Calculated properties

Crystal & Symmetry & Case & experiment & Theory & Result \\
\hline
Sr2YVO6 & P2_1/c & - & - & r2SCAN & magnetization M 0.0 μB per atom \\
KBaScH6 & F-43m & - & - & r2SCAN & ε∞ (r2SCAN) 3.49 \\
MoO2Cl2·H2O & P2_1/m & - & MoH2Cl2O3 (Pmn21): volume 15.51 Å³/atom (diffraction) & r2SCAN & cell volume per atom 16 Å³/atom \\
rocksalt CsCl & Fm-3m & - & CsCl (Pm-3m): band gap 8.3 eV & HSE06 & computed bandgap energy 6.2 eV \\
YInS2 & R-3m & - & - & r2SCAN & conduction-band effective mass 0.97 m_0 \\
Na6Ga19N18 & P3m1 & - & - & r2SCAN & width of the transparency window above the lowest plasmon 0.79 eV; width of the hyperbolic energy window 0.34 eV; CIELAB chroma 35; CIELAB lightness 32; colour coordinate a* 35; CIELAB b* -4 \\
NaVF6 & P312 & - & - & r2SCAN & optical dielectric constant 2.26; lowest zone-centre optical mode frequency 70 cm-1; maximum phonon frequency ω_max at Γ (with NAC) 769 cm-1 \\
Ga12P10Se2S & Imm2 & - & - & r2SCAN & formation energy per atom -0.6 eV atom⁻¹ \\
Li2AuZn & F-43m & - & - & r2SCAN & mass per unit volume 7.85 g/cm³; E_hull (compound itself excluded from the hull) -31 meV atom⁻¹; E_coh per atom 2.45 eV atom⁻¹; DOS at the Fermi level 0.31 per eV per atom \\
Pd2Cu2Zn3Sn & R-3m & - & - & r2SCAN+rVV10 & cell volume per atom 14 Å³/atom \\
Na2CdSiSe4 & I-42m & - & - & r2SCAN+rVV10 & mass per unit volume 4.46 g/cm³; E_hull (compound itself excluded from the hull) 13 meV atom⁻¹; E_coh per atom 3.33 eV atom⁻¹ \\
BeZnSn2Sb4 & I-42m & - & - & r2SCAN & cell volume per atom 30 Å³/atom \\
Li2Zr(CN2)3 & R-3c & - & - & r2SCAN+rVV10 & mass per unit volume 2.75 g/cm³; E_hull (compound itself excluded from the hull) -4 meV atom⁻¹; E_coh per atom 5.82 eV atom⁻¹ \\
vacancy-ordered double perovskite Rb2TeCl6 & - & - & - & HSE06 & computed minimum vertical gap between the valence and conduction bands 3.43 eV \\
AcGaTeO6 & P312 & wavelength: 1064 & - & crystal optics for second-harmonic generation (r2SCAN's bands, shifted to HSE06's gap) & 1064 nm birefringence 0.041; shortest phase-matched second-harmonic wavelength 401 nm \\
KMgHF2 & P4/mmm & - & - & a fit to the RPA's screening (on r2SCAN's bands) & inverse screening length 1.41 Å⁻¹ \\
NaAsS2 & P2_1/c & - & - & r2SCAN & optical dielectric constant 5.63 \\
SrPdP & P-6m2 & - & - & r2SCAN, for the best-conducting or the mean polarisation & photon energy for an interband contribution of 1 to the imaginary permittivity (light polarized along the best-conducting direction or polarization-averaged) 0.70 eV; energy ħω_pl of the lowest plasma resonance (highest-conductivity or mean polarisation) 3.49 eV \\
Zn3NbN4 & P-43m & - & - & PBEsol, quasi-harmonic to first order & mean linear thermal expansivity at 300 K calculated with the PBEsol functional 4.6 ppm/K; DFT-PBEsol average linear TEC in the range 300–1000 K 6.0 ppm/K; thermodynamic Gruneisen parameter γth from PBEsol at T = 300 K 0.75; isochoric thermal pressure coefficient at 300 K calculated with the PBEsol functional 2.06 MPa/K \\
Ca4Cu3In2P5 & P-6m2 & - & - & HSE06 & cell volume per atom 21 Å³/atom \\
CaHgGe & P63/mmc & - & - & r2SCAN & magnetization M 0.0 μB per atom \\
NaSr4 & P63/mmc & - & - & r2SCAN & r2SCAN electron-phonon resistivity at 300 K in the lowest-resistivity direction 14.82 μΩ·cm; maximum-to-minimum directional resistivity ratio from the r²SCAN functional 1.44; r2SCAN electron-phonon resistivity at 77 K in the Ziman approximation 4.26 μΩ·cm; r2SCAN phonon-limited TCR at 300 K 0.34 % per K; Drude momentum relaxation time at T = 300 K calculated with r²SCAN 33.5 fs; intraband plasma energy at the r2SCAN level 2.81 eV \\
ordered Na0.5Li1.5Pb & Pnma & - & - & r2SCAN & formation energy per atom -0.3 eV atom⁻¹ \\
SbC2H2I3 & R-3m & - & - & r2SCAN+D4 & formation energy per atom 0.2 eV atom⁻¹ \\